DFT results

Crystal, Symmetry, Case, measured, Functional, Remark, Result
hexagonal MoTe2, -, "uniaxially strained by +2% along [11-20], zero transverse strain", unstrained MoTe2 (P63/mmc): highest zone-centre phonon 290 cm⁻¹ (micro-Raman), r2SCAN+rVV10, without LO-TO splitting, highest optical phonon frequency at Γ 290 1/cm
AuInPdPt, Pmm2, "ε_biax = +1% in the (001) plane, all other strains zero", -, PET-OMat-S (machine-learned potential), -, strain-induced change in total energy 3.278 meV/atom; direction-averaged in-plane stress σip (positive for tension) 2.966 GPa
high tridymite (O2Si), -, "biaxial ε∥ = +2%, (0001) plane", unstrained O2Si (phase not stated): band gap 8.95 eV, PBE+D3(BJ), -, calculated energy band gap 5.24 eV
GeLi8O6, P6_3cm, -0.5% uniaxial deformation along [1-100], -, PET-OMat-S (machine-learned potential), -, strain-induced change in total energy 0.089 meV/atom; axial stress under uniaxial loading (tensile positive) -0.602 GPa
zincblende SZn, -, -, electronic permittivity 5.2 (sphalerite), DFT (PBEsol), -, average ε∞ 6.086
ordered Ge0.2Si0.8C, R3m, at 2.5 GPa, -, DFT-LDA, -, calculated energy band gap 0.00 eV
KO2Sc, R-3m, -, -, MACE-MPA-0 (machine-learned potential), -, volume 14.1 Å³ per atom
ordered SnSe0.2Te0.8, I4/mmm, -, -, DFT (PBEsol), -, softest optical mode frequency at q = 0 (negative if unstable) -47.19 1/cm